First-principles data

Compound	Space group	System	Method	Remark	Result	expt.
Y3ScAl2In2N8	No. 10	-	MACE-MPA-0 (machine-learned potential)	-	volume 12 Å³/atom	-
Au2Cu	No. 62	(010)-oriented surface, 4.0 Å thick film	WC	doubtful	density of states within about 0.2 eV of the Fermi level 0.317 states/eV per atom	-
Ti4Au4AlTl3	P-43m	-	DFT (PBEsol)	-	volume 20 Å³/atom	-
TaPd6Cu5	No. 65	(010)-oriented surface, 17.6 Å thick film	DFT (r2SCAN)	-	mean distance to the nearest neighbour 2.606 Å; distance between the film's outermost nuclei 15.80 Å; shortest distance between two atoms 2.556 Å	-
Cu2ZnBr4	I-42m	(101) surface, 10.0 Å film	hybrid DFT (HSE06)	-	mean distance to the nearest neighbour 2.405 Å; distance between the film's outermost nuclei 9.023 Å; shortest distance between two atoms 2.364 Å	-
AgCu4Zn5	No. 123	-	DFT (r2SCAN)	-	formation energy -0.1 eV/atom	-
ZrPd4Zn5	No. 123	-	r2SCAN+SOC	doubtful: it includes the strain energy of another functional's geometry	formation energy -0.5 eV/atom	-
Zr2PtSi2	P4/mbm	(100) surface, 12.7 Å film	DFT (LDA)	doubtful: it includes the strain energy of another functional's geometry	surface energy 2.3 J/m2	-
Sr2Pt3AgAl4	P-4m2	Ca substituting for Sr, 1 in 8	WC	doubtful: it includes the strain energy of another functional's geometry	substitution energy 0.0 eV	-
Co5Pt3Ge4	No. 6	-	DFT (r2SCAN)	-	volume 13 Å³/atom	-
GdS2	No. 14	(001)-oriented surface, 15.5 Å thick film	HISS	-	net magnetic moment 2.3 μB/atom	-
ordered GeS0.5Se0.5	-	neutral Ge-on-Se antisite defect in a sheet, 32 atoms per supercell, pure elements as reference	DFT (r2SCAN)	doubtful: it includes the strain energy of another functional's geometry	formation energy 2.4 eV	-
AgTlI2	I4/mcm	neutral I interstitial, 32-atom cell	HLE16	-	net spin moment of the cell 1 μB; largest spin moment on one atom 0.310 μB	-
Pb6Se5Te	No. 12	(010)-oriented surface, 19.6 Å thick film	revTPSS	-	ionization energy 4.5 eV	-
V4WIr5	No. 123	(110)-oriented surface, 7.7 Å thick film	DFT (r2SCAN)	-	density of states within about 0.2 eV of the Fermi level 1.154 states/eV per atom	-
Ba2HfO4	I4/mmm	(001) surface, 13.3 Å film	DFT (PBEsol)	-	mean distance to the nearest neighbour 2.263 Å; distance between the film's outermost nuclei 10.85 Å; shortest distance between two atoms 2.053 Å	-
ordered Hf0.75Zr0.25O2	No. 111	-	hybrid DFT (HSE06)	-	formation energy -3.6 eV/atom	-
Mg2IrSi2	No. 127	(100)-oriented surface, 9.3 Å thick film	DFT (r2SCAN)	-	surface energy 1.7 J/m2	-
rock-salt ZrN	Fm-3m	neutral H interstitial, 32-atom cell, N-rich	MACE-MPA-0 (machine-learned potential)	-	formation energy 0.9 eV	-
Pt2CuZn	No. 139	(100)-oriented surface, 7.9 Å thick film	r2SCAN+SOC	-	density of states within about 0.2 eV of the Fermi level 0.442 states/eV per atom	-
HfIrGe	P63mc	neutral Hf-on-Ge antisite, 36-atom cell, from the pure elements	BEEF-vdW	doubtful: it includes the strain energy of another functional's geometry	formation energy 0.8 eV	-
TaMo3S4Te4	No. 6	neutral Te-site vacancy (site 2 of 4), 24 atoms/cell	r2SCAN+rVV10	-	density of states within about 0.4 eV of the Fermi level 0.204 states/eV per atom	-
La2ScIr4Ga3	No. 21	substitutional Sr impurity at the La site, 1 out of 6	hybrid DFT (HSE06)	-	substitution energy 1.1 eV	-
SnSSe	-	neutral S-on-Se antisite in a sheet, 24-atom cell	DFT (r2SCAN)	-	ionization energy 6.7 eV	-
RbZnI3	C2/m	-	DFT (r2SCAN)	-	lattice constant a 13.41 Å; lattice constant b 10.79 Å; lattice constant c 5.931 Å	-
HfTiGe	P31m	neutral Ti vacancy, 27-atom cell	DFT (r2SCAN)	-	density of states within about 0.4 eV of the Fermi level 0.711 states/eV per atom	-
CuFe2S3	No. 62	-	DFT (r2SCAN)	doubtful: the run may have ended in a false, metastable or unconverged electronic or spin state	density of states within about 0.4 eV of the Fermi level 0.700 states/eV per atom	-
sinoite (Si2N2O)	-	-	DFT (PBEsol)	-	volume 12 Å³/atom	volume = 11.70 Å³/atom (diffraction)
Nb2VS6	P-31m	-	HSE06+D3(BJ)	doubtful: it includes the strain energy of another functional's geometry	energy of mixing from VS2 and NbS2 in the P-3m1 structure -29.57 meV/atom	-
CoIn2	No. 70	-	hybrid DFT (HSE06)	-	density of states within about 0.4 eV of the Fermi level 0.464 states/eV per atom	-
Na2AgCl3	I4/mmm	neutral Na vacancy, 30-atom cell	DFT (r2SCAN)	doubtful	net spin moment of the cell 1.001 μB	-
Rh6NiAl5	No. 65	(010)-oriented surface, 12.6 Å thick film	hybrid DFT (HSE06)	-	density of states within about 0.2 eV of the Fermi level 0.213 states/eV per atom; spin polarisation near the Fermi level -4.52 %; largest spin moment on one atom 1.359 μB	-